DFT results

B2 ZnAu (#221), ε_biax = +1.6% in the (001) plane by DFT (LDA) => DOS within ~0.2 eV of EF 0.231 states/eV per atom, Fermi velocity averaged over the Fermi surface 14.85 10⁵ m/s
B2 CuPd by DFT-r2SCAN (remark: doubtful) => DOS within ~0.2 eV of EF 0.577 states/eV per atom
TiZrC (#160) by SCAN => DOS within ~0.2 eV of EF 0.570 states/eV per atom, Fermi velocity averaged over the Fermi surface 3.260 10⁵ m/s
Al2WTi (#123) by DFT-PBEsol => DOS within ~0.2 eV of EF 0.669 states/eV per atom, Fermi velocity averaged over the Fermi surface 3.453 10⁵ m/s, stiffness matrix element C11 328.2 GPa, stiffness matrix element C12 50.96 GPa, stiffness matrix element C13 110.2 GPa, stiffness matrix element C33 232.1 GPa
alpha-titanium (#194) by DFT-PBEsol => DOS within ~0.2 eV of EF 1.053 states/eV per atom, Fermi velocity averaged over the Fermi surface 2.552 10⁵ m/s, direction-averaged Drude plasma frequency 3.937 eV, ħω_p,ab 3.892 eV, unscreened plasma frequency along c 4.027 eV, orientationally averaged ρλ figure of merit 11.36 10⁻¹⁶ Ω m² [experiment: plasma energy = 2.52 eV (Drude fit by eye to infrared optical constants)]
MgAg2Cd (Fm-3m) by vdW-DF-C09 => DOS within ~0.2 eV of EF 0.260 states/eV per atom, Fermi velocity averaged over the Fermi surface 13.89 10⁵ m/s
NbCo2Al (P4/mmm) by DFT-PBEsol => DOS within ~0.2 eV of EF 0.717 states/eV per atom, Fermi velocity averaged over the Fermi surface 3.923 10⁵ m/s, GH 100.2 GPa, isotropic Young's modulus in the Voigt–Reuss–Hill (VRH) scheme 259.5 GPa, stiffness matrix element C11 341.6 GPa, stiffness matrix element C12 129.1 GPa
γ-vanadium dihydride by DFT (LDA) => DOS within ~0.2 eV of EF 0.442 states/eV per atom, Fermi velocity averaged over the Fermi surface 3.570 10⁵ m/s, GH 101.0 GPa, isotropic Young's modulus in the Voigt–Reuss–Hill (VRH) scheme 259.4 GPa, stiffness matrix element C11 326.6 GPa, stiffness matrix element C12 138.2 GPa
epsilon-tantalum(III) nitride (#189) by PW91 => DOS within ~0.2 eV of EF 0.094 states/eV per atom
bcc Sn (Im-3m) by DFT-PBE => DOS within ~0.2 eV of EF 0.599 states/eV per atom, Fermi velocity averaged over the Fermi surface 14.30 10⁵ m/s, energy relative to the diamond cubic phase 85.97 meV atom⁻¹
NiCoSi4 (#123) by DFT-PBE => DOS within ~0.2 eV of EF 0.198 states/eV per atom
Al2NP (#166) by DFT-PBEsol => DOS within ~0.2 eV of EF 0.208 states/eV per atom, Fermi velocity averaged over the Fermi surface 8.322 10⁵ m/s, GH 55.39 GPa, isotropic Young's modulus in the Voigt–Reuss–Hill (VRH) scheme 148.0 GPa, stiffness matrix element C11 197.0 GPa, stiffness matrix element C12 122.3 GPa
ordered Ga0.5Al0.5Sb (#166) by DFT-r2SCAN => DOS within ~0.2 eV of EF 0.528 states/eV per atom, Fermi velocity averaged over the Fermi surface 8.920 10⁵ m/s
SnAuLi2 (#216), at a pressure of 4 GPa by DFT (LDA) => DOS within ~0.2 eV of EF 0.231 states/eV per atom, Fermi velocity averaged over the Fermi surface 11.11 10⁵ m/s
AlTi2N MAX phase by PW91 => DOS within ~0.2 eV of EF 0.476 states/eV per atom
MoRu (#166) by rSCAN => DOS within ~0.2 eV of EF 0.977 states/eV per atom, Fermi velocity averaged over the Fermi surface 5.823 10⁵ m/s